First-principles data

According to DFT (LDA), TiGeO4 (Cmmm) (on the lattice of ZrGeO4) has a mean electron mass of 0.42 m_e.
At the r2SCAN+rVV10 level, BaPb3O4 (P-62c) shows a mean electron mass of 0.34 m_e.
According to DFT (LDA), CuAu-ordered InGaP2 (+1.2% biaxial strain in the (001) plane) has a mean electron mass of 0.06 m_e. As measured, InGaP2 (alloy, F-43m) has an electron mass of 0.092 m_e (film, optically detected cyclotron resonance).
At the DFT (LDA) level, He (Fm-3m) (at 4 GPa) shows a mean electron mass of 0.75 m_e.
According to HSE06+D3(BJ), C12H32N2O9 (C2) has a mean electron mass of 1.70 m_e.
According to DFT-r2SCAN, Na2SrMnP2O8 (P-3m1) (on the lattice of Na2BaMnP2O8) has a mean electron mass of 0.83 m_e.
At the DFT-HSE06 level, HgInAsS (R3m) shows a mean electron mass of 0.04 m_e.
According to DFT-HSE06, InSiO3 (P-31m) (-1% uniaxial strain along [1-100]) has a mean electron mass of 0.35 m_e.
According to r2SCAN+rVV10, In2O3 (Cmc21) has a mean electron mass of 0.29 m_e. In the lab, In2O3 (Ia-3) shows an electron mass of 0.3 m_e (crystalline).
At the DFT-HSE06 level, Pb2CdSnTe4 (R-3m) shows a mean electron mass of 0.13 m_e.
According to r2SCAN+D3(BJ), C14H16Cl2N2O6 (P-1) (-1.2% biaxial strain in the (100) plane) (remark: doubtful) has a mean electron mass of 8.80 m_e.
At the TASK level, BaPdS2 (Cmcm) shows a mean electron mass of 0.68 m_e.
According to DFT-PBEsol, Ga5Al3N8 (Amm2) has a mean electron mass of 0.22 m_e.
At the DFT-r2SCAN level, Cs2HgSe2 (C2/m) (+2.4% biaxial strain in the (001) plane) shows a mean electron mass of 0.41 m_e.
According to DFT (LDA), BeGePSb (Cc) (remark: doubtful: the gap is so narrow that the bands may be inverted) has a mean electron mass of 0.29 m_e.
According to DFT-r2SCAN, CsPF4 (C2) has a mean electron mass of 1.32 m_e.
At the BLYP level, CsClF2 (P63/mmc) shows a mean electron mass of 1.48 m_e.
According to DFT-PBEsol, AgGaSe2O8 (C2/m) (+1.2% uniaxial strain along [001]) has a mean electron mass of 0.41 m_e.
At the DFT-r2SCAN level, AgScSe2 (P3m1) shows a mean electron mass of 0.89 m_e.
According to r2SCAN+D3(BJ)-ATM, C11H15AuCl2N2O2 (P1) (remark: doubtful) has a mean electron mass of 4.52 m_e.
At the DFT-PBEsol level, Rb2CsNbO4 (Ama2) shows a mean electron mass of 0.55 m_e.
According to DFT-HSE06, MgPb2Zn3Te6 (P3m1) (on the lattice of MgHg2Zn3Te6) has a mean electron mass of 0.22 m_e.
At the DFT-r2SCAN level, GaAlBP3 (Imm2) (on the lattice of InAlBP3) shows a mean electron mass of 0.37 m_e.
According to DFT (LDA), BeHg2ZnTe4 (P-4m2) (remark: doubtful: the gap is so narrow that the bands may be inverted) has a mean electron mass of 0.03 m_e.